Simulation summary

crystal & space group & system & method & remark & result & measured \\
\hline
rhombohedral WS2 & - & -1.6% strain applied along the [1-100] axis & optB88-vdW & without LO-TO splitting & highest zone-center phonon frequency 427 cm⁻¹ & unstrained WS2 (P63/mmc): highest zone-centre phonon = 438.3 cm⁻¹ (powder, 300 K, infrared reflectance) \\
Cd3Ga3As3SeS2 & Cm & - & DFT-HSE06 & - & computed smallest direct gap 1.223 eV; hole mass (harmonic mean over directions) 0.155 m_e & - \\
PdNiInSn & F-43m & - & DFT-PBEsol & - & bulk modulus 129 GPa & - \\
SiGe3N4O2 & P1 & - & DD-r2SCANH & - & computed band gap 5.80 eV & - \\
AlN & P4_2/mnm & -2% biaxial strain parallel to (110) & B3PW91 & - & computed band gap 5.79 eV & unstrained AlN (wurtzite, P63mc): band gap = 6.1 eV (0 K) \\
Sr3InO & Pm-3m & -1% biaxial strain parallel to (001) & DFT-HSE06 & without LO-TO splitting & highest zone-center phonon frequency 231 cm⁻¹ & - \\
Sc4CNO2 & I4/mmm & - & DFT-r2SCAN & - & resistivity at 300 K 14.9 μΩ cm & - \\
AgBTeSe & I2_12_12_1 & - & OFR2 & - & volume 21.2 Å³ per atom & - \\